compound	space group	case	method	remark	electron-phonon resistivity at 300 K [micro-ohm cm]	observed
AuIn2	Fm-3m	+1.6% biaxial strain in the (001) plane	r2SCAN meta-GGA	-	8.3	unstrained AuIn2 (Fm-3m): resistivity 6.3 μΩ cm (273 K)
LuAuGe	P63mc, hexagonal	external pressure of 12 GPa	GGA-PBEsol	doubtful	51.4	LuAuGe (P63mc) at ambient pressure: resistivity 90 μΩ cm (polycrystal, 300 K)